formula & symmetry & case & method & remark & result & observed \\
\hline
Be$_{3}$HfSiS$_{7}$ & P6$_{3}$, no. 173 & - & a learned potential, on a structure that the potential relaxed and DFT didn't & - & volume of the MLFF-optimized structure without DFT optimization 18.02 A^3/atom; MLIP formation energy (MLIP-relaxed structure, no DFT relaxation) -1.097 eV atom⁻¹; ΔE$_{MLIP}$ vs. competing phases (MLIP-relaxed, not DFT-relaxed) 208 meV atom⁻¹ & - \\
LaZnSbO & P4/nmm, no. 129 & - & HSE06 & - & formation energy -1.9 eV atom⁻¹ & - \\
half-Heusler LiMgBi & - & - & HSE06 & - & calculated minimum direct band gap 1.09 eV; mass density 5.15 g cm⁻³ & band gap = 0.4 eV (antifluorite type) \\
CsCuCl2 & Cmcm & - & r²SCAN & - & total magnetic moment per atom 0.0 Bohr magnetons per atom & - \\
bismuth(V) fluoride (BiF$_{5}$) & P4/nbm, no. 125 & - & r²SCAN+D4 & - & total magnetic moment per atom 0.0 Bohr magnetons per atom & - \\
Sc2Sb & I4/mmm & - & r²SCAN+rVV10 & - & formation energy -0.9 eV atom⁻¹ & - \\
Gd3Ag2AuAl3 & P-62m & - & r²SCAN & - & total magnetic moment per atom 2.5 Bohr magnetons per atom & - \\
elpasolite BiCs2F6Na & Fm-3m & - & r²SCAN+rVV10 & - & mass density 5.43 g cm⁻³; signed distance to the hull of all other phases (positive above) -37 meV atom⁻¹; cohesive energy (E$_{coh}$) 3.97 eV atom⁻¹ & - \\
Sr$_{2}$ThSe$_{4}$ & Cmmm, no. 65 & - & HSEsol & - & calculated band gap 3.0 eV & - \\
NiMn$_{2}$WO$_{6}$ & R3, no. 146 & - & PBE & - & maximum magnetic moment on an individual atom 3.84 μB; net magnetization 0.00 T & - \\
LaCr3O6 & C2/m & - & r²SCAN+U & - & maximum magnetic moment on an individual atom 2.43 μB; net magnetization 0.00 T; min(E$_{non}$-FM) − E$_{FM}$ -41 meV per magnetic atom & - \\
CsNiO$_{2}$ & I$\bar{4}$2d, no. 122 & - & r²SCAN+U & - & mass density 5.27 g cm⁻³ & - \\
LiCa$_{2}$Zn & Fm$\bar{3}$m, no. 225 & - & r²SCAN & - & ω$_{log}$ (r2SCAN) 12.1 meV; clean-limit London penetration depth (r2SCAN) 48 nm; r2SCAN superconducting coherence length in the clean limit 5028 nm; λ⟨ω²⟩ (r2SCAN) 106 meV² & - \\
γ-caesium lead triiodide & Pnma, no. 62 & - & DD-RSH-CAM with spin-orbit coupling & - & calculated DD-RSH-CAM minimum direct gap minus fundamental gap 0.00 eV & - \\
CaCo$_{3}$C & Pm$\bar{3}$m, no. 221 & - & r²SCAN & - & total magnetic moment per atom 0.0 Bohr magnetons per atom & - \\
GdGa2 & P63/mmc & - & PBE & - & formation energy -0.7 eV atom⁻¹ & GdGa2 (P6/mmm): formation enthalpy = -218.4 kJ/mol (high-temperature direct synthesis calorimetry) \\
Cr3Si-type V$_{3}$Au & - & - & PBEsol & - & mean atomic volume 14 A^3/atom & V3Au (Pm-3m): volume = 15.57 Å³/atom (diffraction) \\
RbFe2Br7 & C2 & - & r²SCAN+rVV10 & - & formation energy -1.0 eV atom⁻¹ & - \\
Sr$_{3}$Os$_{2}$Tc$_{2}$O$_{12}$ & R32, no. 155 & - & r²SCAN+rVV10 & - & formation energy -2.1 eV atom⁻¹ & - \\
WOsSi & F$\bar{4}$3m, no. 216 & - & rev-vdW-DF2 & - & total magnetic moment per atom 0.0 Bohr magnetons per atom & - \\
NaClF$_{2}$ & C2/m, no. 12 & - & r²SCAN & - & signed distance to the hull of all other phases (positive above) 3 meV atom⁻¹ & - \\
CsAgCdS$_{2}$ & Cmme, no. 67 & - & r²SCAN+rVV10 & - & formation energy -0.9 eV atom⁻¹ & - \\
beryllium carbonate (BeCO$_{3}$) & Ama2, no. 40 & - & DD-r²SCANH & - & lowest direct band-to-band transition energy minus band gap in DD-r2SCANH 0.32 eV & - \\
EuCu & Pnma & - & r²SCAN+U & - & divalent-to-trivalent valence transition energy 0.82 eV per ion; volumetric shrinkage −ΔV/V on valence change from 2+ to 3+ 13.2 % & - \\
Mn$_{3}$W$_{2}$Br$_{12}$ & P2/m, no. 10 & - & r²SCAN+U+rVV10 & - & formation energy -0.9 eV atom⁻¹ & - \\
Re2FeCoB2 & Pmc21 & no spin & r²SCAN & - & mass density 14.37 g cm⁻³; cohesive energy (E$_{coh}$) 6.31 eV atom⁻¹; density of states at the Fermi level 0.512 per eV per atom & - \\
CaPtF6 & R-3 & - & PBE & - & shear modulus G 14 GPa; Young's modulus E 30 GPa & - \\
Cr$_{2}$WMoO$_{8}$ & P2, no. 3 & - & r²SCAN & the magnetic order is undecided & total magnetic moment per atom 0.0 Bohr magnetons per atom & - \\
KNaPdTe$_{2}$ & Pmmn, no. 59 & - & r²SCAN & - & mass density 4.69 g cm⁻³; signed distance to the hull of all other phases (positive above) 28 meV atom⁻¹ & - \\
NbSeSCl2 & C2/m & - & r²SCAN+rVV10 & - & mass density 4.04 g cm⁻³; signed distance to the hull of all other phases (positive above) 1 meV atom⁻¹; cohesive energy (E$_{coh}$) 4.26 eV atom⁻¹ & - \\
MnBeSi & P2$_{1}$/m, no. 11 & - & r²SCAN & - & formation energy 0.0 eV atom⁻¹ & - \\
MgBe$_{2}$H$_{6}$ & F222, no. 22 & - & r²SCAN & - & formation energy -0.1 eV atom⁻¹ & - \\